compound	space group	method	equilibrium volume at 300 K (r2SCAN + phonons) [Å³ per atom]	measured
ErGaO3	P63cm	r2SCAN, at 300 K with vibrations	12.11	-
PtHfO₄ (platinum hafnium oxide)	P2/c, no. 13	r2SCAN, at 300 K with vibrations	11.69	-
Cr₃V₃GeSi	Ia3̄, no. 206	r2SCAN, at 300 K with vibrations	12.27	-
L12 Ni₃Cr	Pm3̄m, no. 221	r2SCAN, at 300 K with vibrations	11.11	-
MgNiZn intermetallic	Cmcm, no. 63	r2SCAN, at 300 K with vibrations	14.02	-
CaB₂O₄(I)	-	r2SCAN, at 300 K with vibrations	11.15	volume 10.98 Å³/atom (diffraction)
Mg₂BaSi₂O₇	Cmcm, no. 63	r2SCAN, at 300 K with vibrations	14.11	Mg2BaSi2O7 (C2/c): volume 13.19 Å³/atom (diffraction)
Zn2SiO4	I-42d	r2SCAN, at 300 K with vibrations	11.39	Zn2SiO4 (R-3): volume 12.42 Å³/atom (diffraction)
Lu₅Zr₃Co₁₆ intermetallic	P4̄m2, no. 115	r2SCAN, at 300 K with vibrations	14.55	-
ZrSnO₄ (zirconium tin oxide)	Pmmm, no. 47	r2SCAN, at 300 K with vibrations	12.59	-
Sc₄Ir₇Ge₆ (scandium iridium germanide)	Im3̄m, no. 229	r2SCAN, at 300 K with vibrations	16.04	-
CaPt3O6	Immm	r2SCAN, at 300 K with vibrations	11.70	-
BaBO₃	Pnma, no. 62	r2SCAN, at 300 K with vibrations	16.06	-
BeMoO₄ (beryllium molybdenum oxide)	P3₁21, no. 152	r2SCAN, at 300 K with vibrations	14.61	-
Pb₂Sb₂O₇	Ima2, no. 46	r2SCAN, at 300 K with vibrations	14.21	volume 13.93 Å³/atom (diffraction)